Computed values

1. Ge9 Si2 Sn3 (P1), neutral V_Si defect (site 2 of 2), 28-atom cell, from the pure elements: LDA (remark: doubtful: it includes the strain energy of another functional's geometry) formation energy 1.62 eV
2. Ta2RuSi2 (C2/m), (001) surface, 7.9 Å film: r²SCAN mean distance to the nearest neighbour 2.457 Å, distance between the film's outermost nuclei 6.533 Å, shortest distance between two atoms 2.268 Å
3. Cu1 Ir1 Sr1 Zn1 (R3m), (112̄0) slab, 8.6 Å film: r²SCAN+SOC surface energy 1.15 J/m2
4. Al2 As1 In3 P4 (Imm2): PET-MAD-S 1.6 (machine-learned potential) formation energy -0.49 eV/atom
5. BaCaPb (Pnma), (100) surface, 8.8 Å film: HSE06 (remark: doubtful: the cells may differ in a second way, such as a distortion that only some of them made, so their differences needn't come from the stated change) work function 3.65 eV
6. In8 Pd3 Pt1 Zr4 (I4/mmm): PBEsol formation energy -0.47 eV/atom
7. Mg3YZn3 (P63/m), neutral Mg-on-Y antisite, 28-atom cell: r²SCAN density of states within about 0.4 eV of the Fermi level 0.379 states/eV per atom
8. NaIn2GaF6 (Fm-3m), neutral Li interstitial, 40-atom cell: r²SCAN largest shift of a host atom 0.487 Å
9. Co1 Hf1 Si1 (I4/mmm), (100) slab, 7.4 Å film: r²SCAN+rVV10 density of states within about 0.2 eV of the Fermi level 0.595 states/eV per atom
10. Bi1 La6 Sn1 (P4/mmm), neutral Sn_Bi defect, 32-atom cell: r²SCAN-L density of states within about 0.4 eV of the Fermi level 1.259 states/eV per atom
11. B2 Ca1 F8 (C2/m): r²SCAN+rVV10 mean electron effective mass 0.90 m_e
12. Pt3 S2 Se4, two-dimensional crystal: SCAN electron affinity 4.32 eV
13. Au1 Bi1 Ca1 (R3̄m), neutral V_Bi defect, 24-atom cell, from the pure elements: vdW-DF3-opt1 (remark: doubtful: it includes the strain energy of another functional's geometry) formation energy 1.68 eV
14. gallium monoarsenide, Cl_As defect, 1 in 27: PET-OMat-S (machine-learned potential) substitution energy 0.24 eV
15. Pt1 Ru6 (C2/m), neutral Hᵢ defect, 35-atom cell, Ru-rich: HSE06 (remark: doubtful: it includes the strain energy of another functional's geometry) formation energy -0.01 eV
16. Hg1 Na1 Pb1 Sb1 (F4̄3m), Se_Sb defect, 1 in 8: r²SCAN substitution energy -0.60 eV
17. Ge1 O8 Ti1 Zr2 (P2), Pd_Ge defect, 1 in 4: PBEsol substitution energy 4.65 eV
18. Al1 C2 Ta2 Ti1 (P6₃/mmc), neutral V_C defect, 48-atom cell: r²SCAN density of states within about 0.4 eV of the Fermi level 0.273 states/eV per atom
19. ordered Cu₃In₀.₅Ga₀.₅ (P6̄m2), neutral Ga_Cu defect (site 2 of 2), 24-atom cell: HSE06 density of states within about 0.4 eV of the Fermi level 0.240 states/eV per atom
20. Nb1 Se7 Te1 W3 (P3m1), neutral V_W defect (site 2 of 3), 48-atom cell, from the pure elements: rVV10 formation energy 2.45 eV
21. TaRu2Pt (P4/mmm), neutral C interstitial, 32-atom cell: HSE06 density of states within about 0.4 eV of the Fermi level 0.320 states/eV per atom
22. Ag1 Cu2 P1 S4 (Pmn2₁), Mn_P defect, 1 in 4: r²SCAN+rVV10 net spin moment of the cell 2 μB, largest spin moment on one atom 2.639 μB
23. Ga1 Ge1 Sb1 Se1 (P3m1): PET-OMAD-S+D3(BJ) (machine-learned potential) (remark: doubtful: it relaxed to a cell whose proportions differ from the given one's by over 8%) shear modulus (Hill average) 25.10 GPa, Young's modulus (Hill average) 62.46 GPa, elastic constant C11 93.75 GPa, elastic constant C12 26.04 GPa, elastic constant C13 24.27 GPa, elastic constant C33 48.51 GPa
24. CaCu2O3 (Pmmn): r²SCAN lattice constant a 4.086 Å, lattice constant b 10.07 Å, lattice constant c 3.561 Å; vs experimental value: a = 9.946, b = 4.079, c = 3.46 Å (on the paper's own axes)